Computed values

Crystal & Space group & Case & Method & Remark & Mean atomic volume [Å3/atom] & lab value \\
\hline
mullite-type Al4Bi2O9 & - & ε_biax = -1.5% in the (001) plane & PET-OMat-S+D3(BJ) (machine-learned potential) & - & 11.7 & unstrained Al4Bi2O9 (Pbam): volume 11.90 Å³/atom (diffraction) \\
Fe4O3F5 & Cmcm & - & PET-OMat-S (machine-learned potential) & not the ground state; doubtful: it relaxed to a cell whose proportions differ from the given one's by over 8% & 11.8 & - \\
ZnGaAlO4 & Imma & -2.4% biaxial strain in the (001) plane & SevenNet-l3i5 (machine-learned potential) & - & 10.1 & - \\
ordered Mg0.75Zn0.25O & R-3m & +1% strain applied along the [11-20] axis & r2SCAN & - & 9.5 & - \\
ordered MgS0.5Te0.5 & P3m1 & - & PET-OMAD-S (machine-learned potential) & - & 27.5 & - \\
ordered AlP0.5Sb0.5 & R3m & - & PET-OMAD-S (machine-learned potential) & - & 24.5 & - \\
Ba3SnTi2O9 & P4/mmm & -0.5% biaxial strain in the (100) plane & rigid-ion Morse (force field) & - & 13.2 & - \\
In2GaAlAs4 & R3m & - & PBEsol & - & 25.5 & - \\